DFT results

## zinc-blende GaSb in F-43m
DFT (PBE) results
unit-cell edge length a: 6.218 Å
density: 5.291 g cm⁻³
mean NN distance: 2.692 Å
measured: a = 6.096 Å (zincblende, 300 K), density 5.619 g/cm³ (single crystal, 293 K)

## Fe$_{2}$RhCo in Cmmm
DFT (PBEsol) results
remark: doubtful
unit-cell edge length a: 5.772 Å
lattice parameter c: 2.890 Å

## HfSi2O6 in C222
DFT (PBE) results
unit-cell edge length a: 5.211 Å
unit-cell parameter b: 9.892 Å
lattice parameter c: 6.016 Å
density: 3.541 g cm⁻³
mean NN distance: 1.664 Å
smallest first-neighbour distance of hafnium: 1.941 Å

## orthorhombic tungsten ditelluride
PBE+D3(BJ) results
unit-cell edge length a: 3.483 Å
unit-cell parameter b: 6.264 Å
lattice parameter c: 13.62 Å
density: 9.810 g cm⁻³
mean NN distance: 2.747 Å
smallest first-neighbour distance of tungsten: 2.713 Å
measured: a = 3.496, b = 6.282, c = 14.073 Å (orthorhombic Td, earlier experimental lattice parameter, on the paper's own axes), density 9.4 g/cm³

## NbSnPtS$_{6}$ in Cm, -2.4% (010) biaxial strain
PBE+D3(BJ) results
unit-cell edge length a: 12.30 Å
unit-cell parameter b: 3.551 Å
lattice parameter c: 8.184 Å
density: 5.784 g cm⁻³
mean NN distance: 2.429 Å
smallest first-neighbour distance of niobium: 2.339 Å

## Zr$_{3}$TiO$_{8}$ in Pmm2
DFT-LDA results
unit-cell edge length a: 3.514 Å
unit-cell parameter b: 7.026 Å
lattice parameter c: 5.107 Å
density: 5.921 g cm⁻³
mean NN distance: 1.999 Å

## GaAlNP in Pmm2
DFT (PBE) results
unit-cell edge length a: 3.510 Å
unit-cell parameter b: 3.573 Å
lattice parameter c: 4.948 Å
density: 3.792 g cm⁻³
mean NN distance: 2.084 Å

## TlAlH$_{4}$ in I4/mcm, +3% (001) biaxial strain
DFT (PBE) results
unit-cell edge length a: 5.054 Å
lattice parameter c: 11.89 Å
density: 5.151 g cm⁻³
mean NN distance: 1.925 Å
smallest first-neighbour distance of aluminum: 1.712 Å
maximum distance from Al to its first-shell neighbors: 1.797 Å

## MnO$_{2}$ (manganese dioxide) in Fd-3m, spins antiparallel between neighbouring (001) planes
DFT (PBEsol) results
unit-cell edge length a: 7.987 Å
density: 4.533 g cm⁻³
mean NN distance: 1.895 Å
measured: MnO2 (pyrolusite, P42/mnm): density 5.06 g/cm³ (single crystal); MnO2 (λ (spinel type), Fd-3m): a = 8.041 Å (Li removed by acid leaching)

## YLuO$_{3}$ in P3m1, ordered P3m1 structure with 33% unlike-atom pairs
DFT (PBE) results
unit-cell edge length a: 3.637 Å
lattice parameter c: 17.59 Å
density: 7.709 g cm⁻³
mean NN distance: 2.260 Å

## Si$_{7}$C in P3m1, +1.6% [11-20] uniaxial strain
DFT (PBE) results
unit-cell edge length a: 3.679 Å
lattice parameter c: 12.19 Å
density: 2.400 g cm⁻³
mean NN distance: 2.189 Å
smallest first-neighbour distance of carbon: 1.917 Å
maximum distance from C to its first-shell neighbors: 1.917 Å

## La$_{4}$MgOS$_{6}$ in P6$_{3}$mc, +2% [0001] uniaxial strain
DFT (PBE) results
unit-cell edge length a: 9.505 Å
lattice parameter c: 6.978 Å
density: 4.795 g cm⁻³
mean NN distance: 2.565 Å
smallest first-neighbour distance of sulfur: 2.572 Å
maximum distance from S to its first-shell neighbors: 3.027 Å